Computed values

Within PBEsol on rescaled r2SCAN geometries, OsAl [Pm-3m] is found to have an E$_{form}$ of -0.37 eV per atom. When OsAl (Pm-3m) is measured, the formation enthalpy is -77 kJ/mol, or -0.399 eV/atom (powder, direct synthesis calorimetry). anti-ReO3 copper nitride was studied in optB88-vdW//rev-vdW-DF2 (remark: not checked against measurements), where its E$_{form}$ equals 0.23 eV per atom. Experimentally, it has a formation enthalpy of 74.4 kJ/mol (D0_9, 298.15 K). D022 tantalum trialuminide was studied in optB88-vdW//rev-vdW-DF2 in VASP, where its E$_{form}$ equals -0.32 eV per atom. When it is measured, the formation enthalpy is -26.1 kcal/mol (298 K). Within RPBE on rescaled r2SCAN geometries, the Mo-Al compound Mo$_{3}$Al [#223] is found to have an E$_{form}$ of -0.24 eV per atom. Within r2SCAN+rVV10//rev-vdW-DF2, B$_{6}$C [#63] (remark: not checked against measurements) is found to have an E$_{form}$ of -0.04 eV per atom.